First-principles data

Within MS2, orthorhombic Zn2GeO4 (Cmmm, orthorhombic) (with the lattice vectors of Zn2SnO4) is found to have a calculated band gap of 0.77 eV. Experimentally, unstrained Zn2GeO4 (R-3) has a band gap of 4.4 eV (powder, diffuse reflectance).

Within DFT-r2SCAN, LiMgTlF4 (I4mm) is found to have a calculated band gap of 4.10 eV.

Within HISS, MgNi2Al (P4/mmm) (on the lattice of MgPt2Al) is found to have a calculated band gap of 0.00 eV.

rhombohedral LiMgSeCl (R3m, rhombohedral) was studied in DD-PBE0, where its calculated band gap equals 5.04 eV.